In the lab, LuIr (Pm-3m) shows a volume of 18.50 Å³/atom (diffraction). We ran PBEsol on B2 LuIr (Pm-3m) and found that its volume per atom is 18.2 Å3/atom.
Experimentally, Ge1 P4 Rb4 Se12 (Pca21) has a volume of 30.18 Å³/atom (293 K, diffraction). When Ge1 P4 Rb4 Se12 (Pca2_1) is calculated with B3LYP (remark: it relaxed far from the starting structure), the volume per atom is 36.6 Å3/atom.